Crystal & Symmetry & System & experimental value & Functional & V/N [Å^3/atom] \\
\hline
ordered ZnS₀.₄Se₀.₂Te₀.₄ & #160 & - & - & PBEsol & 23 \\
SnIn₃AgAu & #25 & under 3 GPa pressure & - & PBEsol & 23 \\
Ga₃InBAs₅ & #160 & - & - & PBEsol & 22 \\
CuAgLi & #156 & - & - & r²SCAN+D3(BJ) & 14 \\
Nb3W & Fm-3m & - & - & r2SCAN & 17 \\
Zn₂CdS₂Se & #44 & - & - & vdW-DF3-opt2 & 22 \\
CdCa₄SrSe₆ & #12 & -2.4% (010) biaxial strain & - & PBEsol & 25 \\
AlCl₂I & #12 & - & - & r²SCAN+D3(BJ) & 34 \\
Sn₂HfS₂Se₄ & #156 & - & - & rVV10 & 26 \\
WSnCu₆Se₈ & #216 & - & - & B3LYP+SOC & 25 \\
InLi₅O₄ & #12 & - & - & MACE-MPA-0+D3(BJ) (machine-learned potential) & 11 \\
VS & P-6m2 & - & VS (P63/mmc): volume = 14.21 Å³/atom (diffraction) & PET-OMat-S (machine-learned potential) & 13 \\
Sc₃GeTe₂ & #164 & - & - & WC & 23 \\
ordered NaSn₀.₅Ge₀.₅I₃ & #146 & - & - & PET-MAD-S 1.6 (machine-learned potential) & 40 \\
TaGeSi & #65 & - & - & PET-OMat-S (machine-learned potential) & 16 \\
WNbC2 & R3m & - & - & PET-OMat-S (machine-learned potential) & 11 \\